PET-OMAD-S (machine-learned potential) predicts that trigonal NbTa$_2$ in P$\bar{3}$m1 (remark: without LO-TO splitting) has a highest zone-center phonon of 161 cm⁻¹.
GGA-PBEsol gives trigonal HfMoCO in P3m1 (remark: without LO-TO splitting) a highest zone-center phonon of 683 cm⁻¹.
GGA-PBE gives alpha-Ti (at a pressure of 5 GPa) (remark: without LO-TO splitting) a highest zone-center phonon of 210 cm⁻¹.
PET-OMAD-S+D3(BJ) (machine-learned potential) predicts that cubic Mg$_2$SiSe$_4$ in Fd$\bar{3}$m (remark: without LO-TO splitting) has a highest zone-center phonon of 406 cm⁻¹.
GGA-PBEsol gives AlB2-type VB2 in P6/mmm (+0.75% uniaxial strain along [11-20]) (remark: without LO-TO splitting) a highest zone-center phonon of 940 cm⁻¹.
PET-OMat-S (machine-learned potential) gives tetragonal Ti$_2$NbRu$_3$ in P4/mmm (remark: without LO-TO splitting) a highest zone-center phonon of 326 cm⁻¹.
In experiments on unstrained BN (hexagonal, AA' stacking, P63/mmc), the highest zone-centre phonon is 1366 cm⁻¹ (Raman spectroscopy). non-SCC DFTB (tight binding) predicts that w-BN in P63mc (+1% biaxial strain in the (10-10) plane) (remark: without LO-TO splitting) has a highest zone-center phonon of 942 cm⁻¹.
GGA-PBEsol gives B2 IrAl in Pm$\bar{3}$m (-1.5% biaxial strain in (001), no Poisson relaxation) (remark: without LO-TO splitting) a highest zone-center phonon of 315 cm⁻¹.
In the lab, unstrained BaS (Fm-3m) shows a highest zone-centre phonon of 150 cm⁻¹ (infrared reflection TO mode). GGA-PBE predicts that rock-salt BaS in Fm$\bar{3}$m (+2.4% equibiaxial strain in (001)) (remark: without LO-TO splitting) has a highest zone-center phonon of 151 cm⁻¹.
PET-OMAD-S (machine-learned potential) gives hexagonal HfZr$_3$N$_4$ in P$\bar{6}$m2 (remark: without LO-TO splitting) a highest zone-center phonon of 634 cm⁻¹.
r²SCAN gives B1 ScS (+1% equibiaxial strain in (111)) (remark: without LO-TO splitting) a highest zone-center phonon of 310 cm⁻¹.
GGA-PBEsol gives Lu in P63/mmc (+2% biaxial strain in the (0001) plane) (remark: without LO-TO splitting) a highest zone-center phonon of 129 cm⁻¹.
GGA-PBEsol predicts that tetragonal TiSiN in I$\bar{4}$m2 (remark: without LO-TO splitting) has a highest zone-center phonon of 701 cm⁻¹.
r²SCAN predicts that tetragonal TaCo$_2$Ag in P4/mmm (remark: without LO-TO splitting) has a highest zone-center phonon of 264 cm⁻¹.
GGA-PBEsol gives tetragonal TiTaWAl$_5$ in P4/mmm (remark: without LO-TO splitting) a highest zone-center phonon of 337 cm⁻¹.
GGA-PBEsol predicts that layered α-LiAlO$_2$ (uniaxial strain ∥ [0001]: -1.5%) (remark: without LO-TO splitting) has a highest zone-center phonon of 716 cm⁻¹.
GGA-PBEsol gives hexagonal KZnSb in P6$_3$/mmc (remark: without LO-TO splitting) a highest zone-center phonon of 210 cm⁻¹.
GGA-PBEsol predicts that tetragonal Hf$_2$TiZrN$_4$ in I$\bar{4}$m2 (remark: without LO-TO splitting) has a highest zone-center phonon of 561 cm⁻¹.
Experimentally, unstrained NbC (Fm-3m) has a zone-centre TO phonon of 17 THz (zone-centre optical mode, TO and LO not distinguished). MEAM (force field) predicts that rock-salt NbC in Fm-3m (-1.2% uniaxial strain along [110]) (remark: without LO-TO splitting) has a highest zone-center phonon of 543 cm⁻¹.
In experiments on AgInTe2 (I-42d), the highest zone-centre phonon is 168 cm⁻¹ (far-infrared reflectivity). PET-OMAD-S (machine-learned potential) gives AgInTe$_2$ chalcopyrite (remark: without LO-TO splitting) a highest zone-center phonon of 166 cm⁻¹.
When unstrained SiC (3-layer polytype, F-43m) is measured, the highest zone-centre phonon is 795 cm⁻¹ (Raman). GGA-PBEsol predicts that 6H-SiC (+0.8% equibiaxial strain in (11$\bar{2}$0)) (remark: without LO-TO splitting) has a highest zone-center phonon of 914 cm⁻¹.
DFT-LDA predicts that InBSb2 in P-4m2 (remark: without LO-TO splitting) has a highest zone-center phonon of 500 cm⁻¹.
r²SCAN predicts that La3YN in Pm-3m (remark: without LO-TO splitting) has a highest zone-center phonon of 202 cm⁻¹.
GGA-PBEsol predicts that Ta3Ru2Ti in P4/mmm (remark: without LO-TO splitting) has a highest zone-center phonon of 281 cm⁻¹.
PET-OMAD-S (machine-learned potential) predicts that anti-CdCl2-type Cs$_2$O in R$\bar{3}$m (at a pressure of 4.5 GPa) (remark: without LO-TO splitting) has a highest zone-center phonon of 306 cm⁻¹.
PET-OMAD-S (machine-learned potential) gives cubic AuSb$_2$ in Pa$\bar{3}$ (at a pressure of 2 GPa) (remark: without LO-TO splitting) a highest zone-center phonon of 167 cm⁻¹.
GGA-PBEsol gives tetragonal NbRuPtAl in P4mm (remark: without LO-TO splitting) a highest zone-center phonon of 331 cm⁻¹.
PET-OMat-S (machine-learned potential) gives B2 LiAg (-1% equibiaxial strain in (110)) (remark: without LO-TO splitting) a highest zone-center phonon of 323 cm⁻¹.
Measurements on Ba2MgWO6 (Fm-3m) find a highest zone-centre phonon of 807 cm⁻¹ (300 K, Raman spectroscopy). GGA-PBEsol gives double perovskite Ba2MgWO6 in Fm-3m (remark: without LO-TO splitting) a highest zone-center phonon of 807 cm⁻¹.
GGA-PBEsol gives tetragonal TaCoCuAl in P4mm (remark: without LO-TO splitting) a highest zone-center phonon of 326 cm⁻¹.
GGA-PBEsol gives cubic KNa$_2$Sb in Fm$\bar{3}$m (at a pressure of 1.5 GPa) (remark: without LO-TO splitting) a highest zone-center phonon of 158 cm⁻¹.
In the lab, NaH (Fm-3m) shows a highest zone-centre phonon of 500.3 cm⁻¹ (powder, zone-centre TO phonon). PET-OMAD-S (machine-learned potential) predicts that NaH in Fm-3m (remark: without LO-TO splitting) has a highest zone-center phonon of 481 cm⁻¹.